Compound; Symmetry; System; Method; Remark; Calculated electronic band gap [eV]; lab value
alpha-tin selenide; Pnma; nanosheet, 3 layers; HSE06@PBE; doubtful: the step to a band edge, which was taken from another method's bands, may not hold here; 1.2; SnSe (alpha phase monolayer, staggered black-phosphorus type, Pnma): band gap = 2.12 eV (monolayer, film, 4.2 K, scanning tunneling spectroscopy)
gallium arsenide; -; (110) surface slab, about 10 Å thick, with Sb for the outermost As; HSE06@PBE; -; 0.9; -
(101)-oriented Ga1 Th2 surface; I4/mcm; 9.1 Å film; LDA (VWN); -; 0.0; -
Al1 As3 Ga1 In1; C222_1; -; HSE03; -; 1.3; -
rutile-type ZrO2; P42/mnm; (100) surface, 9.7 Å film; DFT-PBEsol; -; 4.0; ZrO2 (phase not stated): band gap = 5.8 eV (gate oxide)
Ga4AlP5; Imm2; -; DFT-PBEsol; -; 1.5; -
(11-20)-oriented Cu1 S1 Te1 Zn1 surface; R3m; 5.7 Å film; DFT-PBEsol; -; 0.0; -
(010)-oriented Al1 As2 Ga2 N1 surface; Imm2; 7.7 Å film; DFT-HSE06; -; 0.9; -
SnPtSe3S; -; sheet; PBE0@PBE; -; 2.2; -
(0001)-oriented hexagonal germanium dioxide surface; -; 7.6 Å film; AM05; -; 2.5; bulk GeO2 (hexagonal, quartz type, P3121): band gap = 6.6 eV
C1 Ge2 O2; I-4m2; -; PBE0@PBE; -; 3.6; -
(11-20)-oriented CuPt-ordered Ga2PAs surface; -; 8.0 Å film; PBE+D3(BJ)+SOC; -; 1.2; bulk GaP0.5As0.5 (alloy, F-43m): band gap = 2.05 eV
zinc-blende GaN; F-43m; -; PBE0@PBE; -; 3.4; band gap = 3.28 eV (zinc blende, direct)
Ag4 Se1 Te1; Pc; -; HSE06@PBE; -; 0.2; -
magnesium titanate; C2/m; -; DFT-r2SCAN; -; 3.2; MgTiO3 (R-3): band gap = 3.7 eV (298 K)
Ge2SSe; P21/m; -; rVV10; -; 1.1; Ge2SSe (alloy, Pnma): band gap = 1.38 eV (polarised absorption and photoreflectance)